r2SCAN predicts that a (0001)-oriented surface of K4Bi3SbO12 (R-3) has a surface energy of 0.3 J/m2.
r2SCAN predicts that Cs2Ni3C14Te4 (P6/m) has a magnetic moment of 0.0 μB/atom.
r2SCAN predicts that a (11-26)-oriented surface of GdRh3 intermetallic (R-3m) has a work function of 4.0 eV.
r2SCAN predicts that Cu3ZnAlSnO6 (C2) has a formation energy of -1.6 eV/atom.
HSEsol gives Mg7Be16Sb2Te23 (P1) a formation energy of -0.5 eV/atom.
r2SCAN predicts that Ni2IrPt2 (I4mm) has a magnetic moment of 0.0 μB/atom.
band alignment in G0W0 (on r2SCAN's bands) gives a (010)-oriented surface of BiSc2SbO8 (Imm2) (remark: about 0.5 eV more on a face of like energy) an ionisation energy by G0W0 of 8.82 eV and an electron affinity by G0W0 at the most stable face of 6.68 eV.
the study of a defect (r2SCAN, along one configuration coordinate) predicts that a P dopant on a S site (P_S) in magnesium beryllium sulfide (MgBeS2) (Pna21) has a room-temperature width of the acceptor's emission band of 0.46 eV and a defect's Huang-Rhys factor of 11.8.
r2SCAN+U (on a learned potential's structures, which DFT didn't relax again where its forces were small, with any size correction from that potential's own relaxations) predicts that scandium molybdenum oxide (Sc3MoO6) (R-3) (remark: here with no correction for the supercell's size) has a migration barrier for O by vacancies in all three directions of 1.27 eV.
r2SCAN+rVV10 gives thorium osmium phosphide (ThOs2P2) (Pnma) a volume of 16 Å³/atom.
HSE06 predicts that neodymium silver oxide (NdAgO2) (R-3m) (remark: without spin-orbit coupling) has a complexity factor of the electrons in HSE06 of 1, an electron mass in HSE06, in the lightest direction of 0.41 mₑ, an electron mass in HSE06, in the heaviest direction of 0.84 mₑ, a least vertical distance from the electrons' band to the next, near its edge, in HSE06 of 2.69 eV, an assured complexity factor of the electrons in HSE06 of 1 and an assured density-of-states mass of the electrons in HSE06 of 0.64 mₑ.
HSE06 predicts that cherepanovite (RhAs) has a volume of 15 Å³/atom. In the lab, RhAs (Pnma) shows a volume of 15.09 Å³/atom (diffraction).
HSE06 predicts that Al32AsP31 (P-43m) has a calculated band gap of 2.2 eV.
r2SCAN predicts that rhenium gold aluminum silicide (ReAu3AlSi) (P4/nmm) has a volume of 15 Å³/atom.
r2SCAN predicts that NaNb6O5(BO3)2 (P-3m1) has a density of 5.29 g/cm³, an energy above competing phases of 171 meV/atom, a cohesive energy of 6.50 eV/atom and a states at Fermi level of 0.33 per eV per atom.
r2SCAN gives ScNb2Al3 intermetallic (Cmmm) a shear modulus of 60 GPa and a Young's modulus of 155 GPa.
r2SCAN+rVV10, against HSE06's band edges gives interstitial H in GeSi5C6 (P3m1) a defect's donor level, below the conduction-band bottom of 1.12 eV, a defect's acceptor level, above the valence-band top of 1.49 eV and a defect's deepest level, from the nearer band edge of 1.12 eV.
HSE06 with spin-orbit coupling predicts that barium niobium oxide (BaNb8O14) (Pbam) has a calculated band gap of 0.9 eV.
r2SCAN gives Mo2Pt (P-1) (no spin) a formation energy of -0.1 eV/atom.
r2SCAN gives Mg3Sb2O8 (I-42d) a formation energy of -2.2 eV/atom.
r2SCAN gives Nb2SiC (P63/mmc) a formation energy of -0.6 eV/atom.
HSE06 gives cesium copper aluminum chloride (Cs2CuAlCl6) (C2/c) a calculated least direct gap of 4.82 eV, a calculated band gap with spin-orbit coupling of 4.74 eV, a density of 2.62 g/cm³ and an energy above competing phases of 24 meV/atom.
PBEsol predicts that Ta7PtB8 (Pmmn) (compare: mixture) has a band gap in PBEsol of 0.00 eV.
HSE06 predicts that La3VO6 (Cmc21) (remark: the magnetic order is undecided) has a magnetic moment of 0.2 μB/atom.